DFT results

β-copper(I) chloride (10-10) surface, 13.2 Å film by LDA+U (remark: doubtful: it includes the strain energy of another functional's geometry) → surface energy 0.4 J/m²
ordered In0.8Al0.2Sb (11-20) surface in R3m, 4.6 Å film by PBEsol → surface energy 0.4 J/m²
CoNi3GeSi3 in Pm, neutral germanium vacancy, 32-atom cell by r2SCAN+rVV10 → density of states within about 0.4 eV of the Fermi level 0.346 states/eV per atom
GaAl2Sb3, (11-20)-oriented film, about 9 Å thick ({110} on the underlying cubic axes), with Bi for the outermost Sb by HSE06@PBE → calculated smallest direct gap 1.528 eV
PtSSe in P2_1/m, freestanding sheet, 2 layers by PBE+D3(BJ) → electron affinity 4.6 eV
ordered Mg0.5Zn0.5O in P4/mmm by HSE06@PBE → calculated smallest direct gap 4.553 eV [lab value: Mg0.5Zn0.5O (alloy, P63mc): band gap = 4.5 eV (film)]
CuAl3 in Pm-3m, (111) surface, 4.5 Å film by PBE (remark: doubtful: it includes the strain energy of another functional's geometry) → surface energy 0.8 J/m²
omega-Zr in P6/mmm by SCAN → density of states within about 0.4 eV of the Fermi level 0.937 states/eV per atom